First-principles data

GaB2N2P in #156 was studied in DFT (PBEsol), where its orientationally averaged effective hole mass (harmonic average) equals 0.372 m0. Within RPBE, ordered Ga0.5Al0.5N in #156 (-2.4% biaxial strain in the (0001) plane) is found to have an orientationally averaged effective hole mass (harmonic average) of 0.573 m0, a strain energy Es of 18.16 meV atom⁻¹ and an average in-plane stress (tensile positive) of -10.87 GPa. Within DFT (PBEsol), ordered AlAs0.75P0.25 in #215 is found to have an orientationally averaged effective hole mass (harmonic average) of 0.257 m0, a polycrystalline shear modulus in the Voigt-Reuss-Hill approximation of 40.92 GPa, a polycrystalline Young's modulus (Hill) of 104.0 GPa, a highest phonon frequency at q = 0 for the cell used in the calculation of 395.0 cm-1, a ΔH_mix relative to AlAs (F-43m) and AlP (F-43m) of 5.043 meV atom⁻¹ and a Poisson's ratio (Hill) of 0.271. Within DFT (PBEsol), Rb3NbO8 in #121 (remark: doubtful) is found to have an orientationally averaged effective hole mass (harmonic average) of 3.981 m0. Within DFT (r2SCAN), zinc-blende SiC (+1% uniaxial strain along [110]) is found to have an orientationally averaged effective hole mass (harmonic average) of 0.473 m0, a strain energy Es of 1.214 meV atom⁻¹ and a uniaxial stress (+ tensile, − compressive) of 4.746 GPa. When unstrained SiC (3C, F-43m) is measured, the hole mass is 0.45 m_e. Within DFT (r2SCAN), wurtzite ZnS in #186 (-3% biaxial strain in the (11-20) plane, other dimensions held) is found to have an orientationally averaged effective hole mass (harmonic average) of 0.458 m0. Measurements on unstrained ZnS (P63mc) find a hole mass of 0.49 m_e (in the basal plane, top). TiRuAl2 in #216 was studied in DFT (r2SCAN), where its orientationally averaged effective hole mass (harmonic average) equals 0.594 m0. YScP2O8 in #119 was studied in DFT (LDA), where its orientationally averaged effective hole mass (harmonic average) equals 2.474 m0, its polycrystalline shear modulus in the Voigt-Reuss-Hill approximation equals 77.42 GPa, its polycrystalline Young's modulus (Hill) equals 202.1 GPa, its highest phonon frequency at q = 0 for the cell used in the calculation equals 1108 cm-1, its Poisson's ratio (Hill) equals 0.305 and its longitudinal sound velocity vl (polycrystalline) equals 8.177 km s⁻¹. rock-salt LiF was studied in DFT (LDA) (remark: doubtful), where its orientationally averaged effective hole mass (harmonic average) equals 2.285 m0. Within GLLB-SC, wurtzite ZnO in #186 (at 6 GPa) is found to have an orientationally averaged effective hole mass (harmonic average) of 0.700 m0. Experiment gives ZnO (wurtzite, P63mc) at ambient pressure a hole mass of 0.59 m_e. ordered CdS0.5Se0.5 in #115 (+1% uniaxial strain along [001]) was studied in rev-vdW-DF2, where its orientationally averaged effective hole mass (harmonic average) equals 0.178 m0, its strain energy Es equals 0.204 meV atom⁻¹ and its uniaxial stress (+ tensile, − compressive) equals 0.240 GPa. Within mBJ, zinc-blende BeTe is found to have an orientationally averaged effective hole mass (harmonic average) of 0.325 m0. Within DFT (PBEsol), SnHfO4 in #65 is found to have an orientationally averaged effective hole mass (harmonic average) of 1.714 m0, a polycrystalline shear modulus in the Voigt-Reuss-Hill approximation of 96.07 GPa, a polycrystalline Young's modulus (Hill) of 249.7 GPa, a Poisson's ratio (Hill) of 0.299 and a longitudinal sound velocity vl (polycrystalline) of 6.430 km s⁻¹. cubic CeO2 (+2.25% biaxial strain in the (001) plane) was studied in mBJ, where its orientationally averaged effective hole mass (harmonic average) equals 1.708 m0. Within DFT (LDA), zinc-blende AlAs in #216 (+0.5% uniaxial strain along [001]) is found to have an orientationally averaged effective hole mass (harmonic average) of 0.222 m0. Within DFT (PBE), antifluorite Na2Te is found to have an orientationally averaged effective hole mass (harmonic average) of 0.646 m0. Within DFT (LDA), B1 AgCl (at 4 GPa) is found to have an orientationally averaged effective hole mass (harmonic average) of 0.538 m0, a polycrystalline shear modulus in the Voigt-Reuss-Hill approximation of 8.47 GPa, a polycrystalline Young's modulus (Hill) of 24.64 GPa, a C11 of 135.2 GPa and a C12 of 67.48 GPa. In the lab, AgCl (Fm-3m) at ambient pressure shows a shear modulus of 7.1 GPa, a Young's modulus of 20 GPa, a C11 of 60 GPa (single crystal, 298 K) and a C12 of 36.2 GPa (single crystal, 293 K, ultrasonic). antifluorite Na2Se was studied in PBEsol+SOC, where its orientationally averaged effective hole mass (harmonic average) equals 0.688 m0. B3PN2 in Imm2 was studied in PBE+D3(BJ) (remark: doubtful), where its orientationally averaged effective hole mass (harmonic average) equals 0.345 m0. cubic diamond (C) was studied in DFT (PBEsol), where its orientationally averaged effective hole mass (harmonic average) equals 0.341 m0. Experimentally, it has a hole mass of 1.1 m_e (diamond, single crystal, 1e+16 carriers per cm³, 300 K, type IIb, p-type, optical). Within r2SCAN+rVV10, GaAl2SbP2 in #156 (remark: doubtful: the gap is so narrow that the bands may be inverted) is found to have an orientationally averaged effective hole mass (harmonic average) of 0.253 m0. Within DFT (PBE), zinc-blende CdS in F-43m (-2.25% biaxial strain in the (111) plane) is found to have an orientationally averaged effective hole mass (harmonic average) of 0.301 m0, a strain energy Es of 8.342 meV atom⁻¹ and an average in-plane stress (tensile positive) of -2.207 GPa. Measurements on unstrained CdS (wurtzite, P63mc) find a hole mass of 0.8 m_e. TiSi3C4 in #115 (-2% biaxial strain in the (001) plane) was studied in DFT (LDA), where its orientationally averaged effective hole mass (harmonic average) equals 0.630 m0. HgAlGaS4 in #82 was studied in DFT (LDA), where its orientationally averaged effective hole mass (harmonic average) equals 0.390 m0, its polycrystalline shear modulus in the Voigt-Reuss-Hill approximation equals 24.29 GPa, its polycrystalline Young's modulus (Hill) equals 61.91 GPa, its C11 equals 65.89 GPa, its C12 equals 31.40 GPa and its C13 equals 38.16 GPa. K2Te in #225 (-1% biaxial strain in the (001) plane) was studied in DFT (PBEsol) (remark: doubtful), where its orientationally averaged effective hole mass (harmonic average) equals 5.875 m0. Within DFT (r2SCAN), half-Heusler TiNiGe in F-43m (at 12 GPa) is found to have an orientationally averaged effective hole mass (harmonic average) of 0.787 m0. Within DFT (PBEsol), half-Heusler VCoSn (remark: doubtful) is found to have an orientationally averaged effective hole mass (harmonic average) of 1.532 m0. lime (CaO) (+1.2% biaxial strain in the (001) plane) was studied in DFT (PBEsol), where its orientationally averaged effective hole mass (harmonic average) equals 0.821 m0, its strain energy Es equals 2.724 meV atom⁻¹ and its average in-plane stress (tensile positive) equals 2.856 GPa. Within PBEsol+D3(BJ), ZnH2O2 in #164 (remark: doubtful) is found to have an orientationally averaged effective hole mass (harmonic average) of 1.208 m0. vacancy-ordered double perovskite Cs2SnCl6 (+0.5% biaxial strain in the (001) plane) was studied in DFT (r2SCAN) (remark: doubtful), where its orientationally averaged effective hole mass (harmonic average) equals 1.901 m0. Within DFT (PBEsol), HfSiC2 in R3m (on the lattice of TiSiC2) is found to have an orientationally averaged effective hole mass (harmonic average) of 0.995 m0. Within revPBE+D3, KO in #194 (remark: doubtful: it relaxed to a cell whose proportions differ from the given one's by over 8%) is found to have an orientationally averaged effective hole mass (harmonic average) of 2.453 m0.